Calculated properties

[LAK] Mg3Pb3Se5Te in P3m1, on the lattice of Mg3Cd3Se5Te: theoretical electronic band gap = 1.10 eV
[r2SCAN-L] Hf4IrAu in P4/mmm, +2% uniaxial strain along [001]: theoretical electronic band gap = 0.00 eV
[HSE06] moissanite-6H (CSi): theoretical electronic band gap = 2.94 eV [lab value: band gap 3.02 eV (6-layer polytype, an indirect gap, less the exciton's binding energy, at 4.2 K, by photoluminescence)]
[HSE06] GeNi in P6/mmm, no. 191: theoretical electronic band gap = 0.00 eV